Simulation summary

1. MgZnO₂ in P4̄m2, In atom occupying a Zn lattice site (In_Zn), 1 out of 8: GGA-PBE theoretical widest DOS gap near the Fermi level EF 1.560 eV, theoretical energy separation between the highest filled and lowest empty states 0.000 eV [experiment: MgZnO2 (alloy, P63mc): band gap 4.5 eV (film)]
2. Hf₂V₂CN₃ in C2/m: r²SCAN (remark: doubtful: it includes the strain energy of another functional's geometry) formation energy from the elements -1.30 eV atom⁻¹
3. Ga₂AlP₂As (010) in Cm, 7.8 Å thin film: GGA-PBE E_vac − E_VBM 5.37 eV
4. SrYCoO4 in I4mm, (100) surface, 9.2 Å film: r²SCAN+rVV10 electron work function 3.31 eV